First-principles data

formula; space group; case; functional; result; expt.
palmierite-type Ba3Nb2O8; -; (0001) in-plane biaxial strain of +0.5%; r²SCAN; "lattice constant a 6.090 Å; c 21.28 Å; theoretical density 5.290 g cm⁻³; nearest-neighbor distance averaged over all atoms 2.030 Å; minimum first-shell distance around Ba 2.564 Å; longest Ba–X distance (X = first-shell neighbor) 2.784 Å"; unstrained Ba3Nb2O8 (R-3m): a = 6.048, c = 21.289 Å (diffraction)
Cl6CuInTi; P312, trigonal; (0001) in-plane biaxial strain of -0.75%; HSE06; "lattice constant a 6.402 Å; c 6.983 Å; theoretical density 2.940 g cm⁻³; nearest-neighbor distance averaged over all atoms 2.460 Å; minimum first-shell distance around Cu 2.538 Å; longest Cu–X distance (X = first-shell neighbor) 2.538 Å"; -